DFT results

GGA-PBEsol gives Ag₂InTi (P4mm) an elastic constant C13 of 101.9 GPa, an elastic constant C33 of 131.5 GPa, an elastic constant C44 of 59.07 GPa, a Drude plasma energy (mean over directions) of 4.346 eV, a Drude plasma energy (in the basal plane) of 4.507 eV and a Drude plasma energy (along c) of 4.005 eV.
AM05 gives I₄Li₂Pb (C2/m) (remark: doubtful: it includes the strain energy of another functional's geometry) a formation energy of -1.02 eV/atom.
GGA-PBEsol predicts that BiInO₂Y₆ (Fm3̄m) has a formation energy of -1.49 eV/atom.
DFT-LDA gives PdSnZr (F4̄3m) a volume of 20.3 Å³/atom. In the lab, PdSnZr (F-43m) shows a volume of 21.05 Å³/atom (diffraction).